Computed values

r2SCAN+U predicts that a (0001)-oriented surface of Mn8ZnCa7Te8O48 in P312, no. 149 (remark: may be polar) has a surface energy γ of 1.73 J/m².
an estimate of Ce³⁺'s light (PBEsol ΔSCF and a learned potential's force constants) gives Na2Li2Sr2CaSi2N6 in P1 an estimated Ce³⁺ Stokes shift of 0.40 eV and an estimated FWHM of each of the two Ce³⁺ emission bands at 300 K of 259 meV.
r2SCAN+rVV10 predicts that Be4As2O in I-42d has a formation energy per atom of -0.75 eV atom⁻¹.
DFT-r2SCAN gives Ru3Co in P6_3/mmc, no. 194 a calculated density of 11.77 g/cm^3, an E_compound − E_competing phases of 128 meV atom⁻¹, an atomization energy per atom of 5.78 eV atom⁻¹ and a density of states at the Fermi level of 0.99 per eV per atom.
r2SCAN+rVV10 gives the H_i defect in BeZnTe2 in P-4m2, no. 115 an interstitial hydrogen binding energy of -1.75 eV, a V(host + one H atom) − V(host) of 12.9 Å³ and a change in total magnetic moment of the cell on adding one H atom of 1 Bohr magnetons.
DFT-r2SCAN gives In3Pd4Sc in Im-3m, no. 229 a formation energy per atom of -0.68 eV atom⁻¹.
r2SCAN+rVV10 predicts that PbLi2TeO6 in R-3, no. 148 has a mean atomic volume of 11.8 Å^3/atom.
r2SCAN+rVV10 predicts that ThCs2Sb2 in Ibam, no. 72 has a mean atomic volume of 52.6 Å^3/atom.
r2SCAN+rVV10 predicts that the (100) surface of As2O5 in P41212 has an ionization energy of 9.36 eV.
DFT-r2SCAN predicts that TaBO4 in I4_1/a, no. 88 has a shear modulus μ of 160 GPa and a Young's modulus (Y) of 412 GPa.
r2SCAN+U gives Mo15FeMg8O32 in R-3m, no. 166 a maximum local magnetic moment of 4.01 Bohr magnetons, a magnetic polarization J of 0.03 T and a ferromagnetic stabilization energy relative to the lowest competing magnetic order of -202 meV per magnetic atom.
r2SCANh gives Al15Ag16TlSe24S8 in P1, no. 1 a theoretical SOC-corrected band gap of 2.13 eV, a calculated density of 4.87 g/cm^3 and an E_compound − E_competing phases of 8 meV atom⁻¹.
DFT-r2SCAN predicts that Al2Au2Sr in P4/nmm, no. 129 has a calculated density of 8.38 g/cm^3, an E_compound − E_competing phases of 8 meV atom⁻¹, an atomization energy per atom of 3.86 eV atom⁻¹ and a density of states at the Fermi level of 0.45 per eV per atom.
DFT-r2SCAN gives the (01-12) surface of rhombohedral BiAlO3 in R3c a surface energy γ of 0.88 J/m².
DFT-HSE06 gives BeSiN2 in Pmc2_1, no. 26 a theoretical minimum vertical gap between the valence and conduction bands of 7.02 eV, a calculated density of 3.28 g/cm^3 and an E_compound − E_competing phases of -137 meV atom⁻¹. Measurements on BeSiN2 (wurtzite, P63mc) find a density of 3.24 g/cm³ (calculated from lattice parameters, X-ray).
DFT-r2SCAN gives NbGaSi2N4 in P-6m2, no. 187 a maximum local magnetic moment of 0.07 Bohr magnetons, a magnetic polarization J of 0.02 T and a magnitude of the spin polarisation P at the Fermi energy of 15 %.
DFT-HSE06 predicts that CdOHF in R3m, no. 160 has a theoretical energy gap of 4.00 eV.
DFT-r2SCAN gives WPt2 in P63/mmc a shear modulus μ of 45.3 GPa and a Young's modulus (Y) of 129 GPa.
r2SCAN+rVV10 predicts that α-MoCs2O4 in Pnma, no. 62 has a calculated density of 4.53 g/cm^3, an E_compound − E_competing phases of -152 meV atom⁻¹ and an atomization energy per atom of 5.03 eV atom⁻¹. Experimentally, MoCs2O4 (Pnma) has a density of 4.38 g/cm³ (orthorhombic, 298 K).
DFT-HSE06 gives Sm3La5O12 in P3m1, no. 156 a formation energy per atom of -3.51 eV atom⁻¹.
DFT-r2SCAN gives monoclinic GaInO3 a formation energy per atom of -1.97 eV atom⁻¹.
r2SCAN+rVV10 gives a (211)-oriented surface of RuMoV2 in Fm-3m, no. 225 a surface energy γ of 3.55 J/m².
the study of adsorption in HSE06 (starting from r2SCAN's structures) gives the (11-20) surface of Zr3Os2Hg2 in R3 a HSE06-calculated hydrogen adsorption energy ΔE_H of -1.37 eV.
DFT-HSE06 predicts that Ga4Zn11HgS16Cl4 in P-4, no. 81 has a theoretical minimum vertical gap between the valence and conduction bands of 2.74 eV and a theoretical SOC-corrected band gap of 2.73 eV.
DFT-HSE06 predicts that BiAlTeO6 in P312 has a theoretical minimum vertical gap between the valence and conduction bands of 4.01 eV and a theoretical SOC-corrected band gap of 3.19 eV.
r2SCAN+rVV10 gives AuCs2 in P6_3/mmc, no. 194 (remark: the magnetic order is undecided) a maximum local magnetic moment of 0.02 Bohr magnetons, a magnetic polarization J of 0.03 T and a magnitude of the spin polarisation P at the Fermi energy of 20 %.
DFT-HSE06 predicts that ThAl4C4 in P2/m has a theoretical minimum vertical gap between the valence and conduction bands of 0.72 eV and a theoretical SOC-corrected band gap of 0.67 eV.
DFT-r2SCAN predicts that the V_Ni× defect in Sn3GaNi4TaHf3 in P-42m, no. 111 has a vacancy-induced change in total magnetic moment of 0.00 Bohr magnetons.
r2SCAN+U gives CuBO2 in I-42d a mean atomic volume of 8.1 Å^3/atom.
r2SCAN+rVV10 predicts that CsTa8Te12 in P-1 has a calculated density of 6.95 g/cm^3, an E_compound − E_competing phases of 25 meV atom⁻¹, an atomization energy per atom of 5.11 eV atom⁻¹ and a density of states at the Fermi level of 0.28 per eV per atom.
DFT-r2SCAN gives the (001) surface of Ca2Pt in Pnma a surface energy γ of 0.67 J/m².
DFT-r2SCAN gives CoThH2 in P6_3/mmc, no. 194 a magnetic moment per atom of 0.00 μB/atom.